GGA-PBEsol predicts that Ca2Fe2O5 [Ima2, No. 46] has a volume per atom of 12.0 Å³/atom. As measured, Ca2Fe2O5 (Pnma) has a volume of 12.46 Å³/atom (300 K, diffraction).

GGA-PBE predicts that Ca2BC2 [I4/mmm] has a volume per atom of 15.6 Å³/atom.

r2SCAN meta-GGA gives Ca(HF2)2 [Fddd] a volume per atom of 10.5 Å³/atom.

r2SCAN+U predicts that BaFeSi2O6 [I4/m, No. 87] has a volume per atom of 14.3 Å³/atom.

r2SCAN meta-GGA predicts that PtBi2I [Pmma, No. 51] has a volume per atom of 30.3 Å³/atom.

GGA-PBE gives TmPdGe [Imm2, No. 44] a volume per atom of 19.1 Å³/atom.

HSE06 hybrid DFT predicts that BeH2 [P3_221, No. 154] has a volume per atom of 7.7 Å³/atom. Measurements on BeH2 (Ibam) find a volume of 8.09 Å³/atom (diffraction).

GGA-PBE predicts that Pd6Ga2Si [P-62m] has a volume per atom of 15.0 Å³/atom.

r2SCAN+rVV10 predicts that LiMo3N2S4 [Cm, No. 8] has a volume per atom of 15.0 Å³/atom.

r2SCAN meta-GGA predicts that CsAcRu2O7 [P4/mmm, No. 123] has a volume per atom of 15.0 Å³/atom.

r2SCAN+U gives CdFeO3 [Pnma, No. 62] a volume per atom of 10.6 Å³/atom.

r2SCAN+U gives LiCaCoF6 [C2/c, No. 15] a volume per atom of 12.2 Å³/atom.

GGA-PBE predicts that RbPF6 [R-3m] has a volume per atom of 16.0 Å³/atom.

r2SCAN+rVV10 predicts that Na2Mn2OS2 [I4/mmm] has a volume per atom of 16.8 Å³/atom.

r2SCAN meta-GGA gives Sr3Rh4As4 [R3, No. 146] a volume per atom of 24.9 Å³/atom.

GGA-PBE predicts that CsTlBa2I6 [R3, No. 146] has a volume per atom of 57.1 Å³/atom.